Calculated properties

In the lab, PbZrO3 (Pbam) shows a volume of 14.27 Å³/atom (100 K, diffraction). DFT (LDA) gives tetragonal lead zirconium oxide (PbZrO3) (space group P4mm) a V/N of 14.0 A^3/atom.
GFN1-xTB (tight binding) gives zinc-blende CuCl (space group F-43m) (-1% uniaxial strain along [001]) a lowest zone-center optical phonon frequency (negative if imaginary) of 216.1 cm⁻¹.
PET-OMat-S (machine-learned potential) gives hexagonal tantalum vanadium nitride (TaVN2) (space group P-6m2) a lowest zone-center optical phonon frequency (negative if imaginary) of 213.9 cm⁻¹.
revPBE+D3(BJ) predicts that Zn2SSe (space group Cm) has a theoretical min. direct gap of 1.814 eV.
DFT-PBE predicts that orthorhombic MoOS (space group Cmmm) has a ρ_calc of 5.512 g/cm³, a mean nearest-neighbor separation of 2.136 Å, a lattice parameter a of 6.901 Å, a unit-cell parameter b of 8.469 Å, a lattice parameter c of 2.969 Å and an average Mo-site bond length (first coordination sphere) of 2.049 Å.
As measured, BaNi2As2 (I4/mmm) has a = 4.112, c = 11.54 Å. DFT-PBEsol predicts that tetragonal BaNi2As2 (space group I4/mmm) has a lattice parameter a of 4.087 Å, a lattice parameter c of 11.64 Å, a ρ_calc of 6.910 g/cm³, a mean nearest-neighbor separation of 2.546 Å, a shortest Ba–neighbor distance in the first coordination shell of 3.395 Å and a longest Ba bond length in the first coordination shell of 3.556 Å.
vdW-DF-cx gives monoclinic ordered Cd0.5Zn0.5WO4 (space group P2) ((001) biaxial strain, ε = -2%) (remark: doubtful) a directional harmonic mean hole mass ⟨1/m_h*⟩⁻¹ of 1.379 m_0.
In the lab, unstrained WCaBa2O6 (I4/m) shows an optical gap of 3.6 eV (at room temperature, from the onset of optical absorption). HSE06@PBE predicts that cubic WCaBa2O6 ((001) biaxial strain, ε = -1.6%) has a theoretical E_g of 4.58 eV.
DFT-PBE predicts that GaAl3P2As2 (space group Pm) (remark: without LO-TO splitting) has a top zone-centre optical mode of 421 cm⁻¹.
vdW-DF-cx gives tetragonal Cu2PF (space group P-4m2) (remark: doubtful: it relaxed to a cell whose proportions differ from the given one's by over 8%) a lowest zone-center optical phonon frequency (negative if imaginary) of 64.19 cm⁻¹.
Measurements on HfN (Fm-3m) find a formation enthalpy of -88.2 kcal/mol, or -1.91 eV/atom (B1, 298 K). DFT-PBEsol predicts that rock-salt HfN (space group Fm-3m) has a ΔE_f of -2.04 eV/atom.
DFT-PBE gives a 2D slab of BiSb5Te9 (uniaxial strain of -2% in the sheet plane, transverse to the shortest primitive vector) an E_vac − E_CBM of 4.31 eV.
DFT (LDA) predicts that 2H-SnS2 has a V/N of 21.7 A^3/atom.
DFT-PBEsol gives TaNb5N6 (space group P-62m) (-0.8% biaxial strain in the (0001) plane) a lattice strain perpendicular to the (0001) planes of 0.453 %.
DFT-PBEsol gives tetragonal ordered Ga0.2Sc0.8N (space group I4/m) (fixed InSc4N5 cell) a lowest zone-center optical phonon frequency (negative if imaginary) of 34.19 cm⁻¹, a ⟨ε_∞⟩ of 10.78 and a long-wavelength index of refraction (isotropic average) of 3.283.
DFT-PBEsol gives orthorhombic ordered PbZr0.5Ti0.5O3 (space group Pmm2) a V/N of 13.6 A^3/atom.
DFT (LDA) gives monoclinic tantalum sulfide (Ta2S5) (space group P2/m) (at p = 3 GPa) a density of states N(E) averaged over approximately E_F ± 0.2 eV of 0.540 states/eV per atom.
In the lab, Fe0.5Ni0.5 (alloy, Fm-3m) shows a saturation moment per atom of 1.65 μB (magnetisation). DFT-PBE predicts that L10 NiFe has a magnetic moment of 1.60 μB/atom.
Experimentally, Ag (Fm-3m) has a density of 10.5 g/cm³ (bulk). DFT-PBE gives monoclinic Ag (space group C2/m) a lattice parameter a of 4.113 Å, a unit-cell parameter b of 4.169 Å, a lattice parameter c of 2.907 Å, a ρ_calc of 10.08 g/cm³, a mean nearest-neighbor separation of 2.907 Å and a conventional unit cell angle β of 134.5 degrees.
optB88-vdW predicts that trigonal AlBNP (space group P3m1) has a density of states N(E) averaged over approximately E_F ± 0.2 eV of 0.126 states/eV per atom.
MACE-MPA-0 (machine-learned potential) gives rhombohedral La4Si3O12 (space group R-3) a lowest zone-center optical phonon frequency (negative if imaginary) of -131.0 cm⁻¹.
DFT-PBEsol gives InGaPSb (space group Pmm2) (+1% biaxial strain in the (001) plane) (remark: without LO-TO splitting) a top zone-centre optical mode of 296 cm⁻¹.
In experiments on BiFeO3 (perovskite), the saturation moment per atom is 0.01 μB (in a saturating field, 5 K, weak ferromagnetism of canted antiferromagnet, epitaxial film, SQUID magnetometry). DFT (LDA) gives rhombohedral bismuth iron oxide (BiFeO3) (space group R3c) (biaxially strained by -1.5% in the (0001) plane, cell otherwise fixed) (remark: not the ground state) a magnetic moment of 0.59 μB/atom.
DFT-r2SCAN predicts that orthorhombic ordered W0.4Mo0.6 (space group Fmmm) has a theoretical E_g of 0.00 eV.
DFT-PBE predicts that GaAl2Sb2As (space group Imm2) has a bulk modulus B_0 of 52 GPa.
DFT-PBEsol gives tetragonal HfSi5N8 (space group I-4) (remark: doubtful: the cell is unstable against strain in DFT) a stiffness matrix element C11 of 136.6 GPa, a stiffness matrix element C12 of 401.6 GPa, a stiffness matrix element C13 of 184.2 GPa, a stiffness matrix element C33 of 256.1 GPa and a stiffness matrix element C44 of 117.2 GPa.
DFT (LDA) predicts that tetragonal intermetallic Fe2Co3Cu3 (space group P4mm) (remark: doubtful: it includes the strain energy of another functional's geometry) has a ΔE_f of 0.16 eV/atom.
DFT-PBE gives GaAlBi2 (space group P-4m2) (+1% uniaxial strain along [001]) (remark: doubtful; without LO-TO splitting) a top zone-centre optical mode of 266 cm⁻¹.
Stillinger-Weber (force field) gives CdHgSe2 (space group P3m1) (+0.5% biaxial strain in the (0001) plane) an energy relative to the unstrained structure of 0.419 meV per atom and a direction-averaged in-plane stress σ_ip (positive for tension) of 0.486 GPa.
DFT-PBE predicts that rhombohedral zinc indium aluminum oxide (ZnInAlO4) (space group R3m) has a ΔE_f of -2.03 eV/atom.
PBE+U gives orthorhombic calcium magnesium vanadium oxide (CaMgV2O6) (space group Cmcm) a theoretical gap between occupied and unoccupied bands at the sampled k-points (may overestimate the band gap, reported as 0 below 0.1 eV) of 0.71 eV.
EAM (force field) gives Ta (space group Im-3m) (+3.38% shear strain between [110] and [001]) an energy relative to the unstrained structure of 5.657 meV per atom and a tangential stress of 3.010 GPa.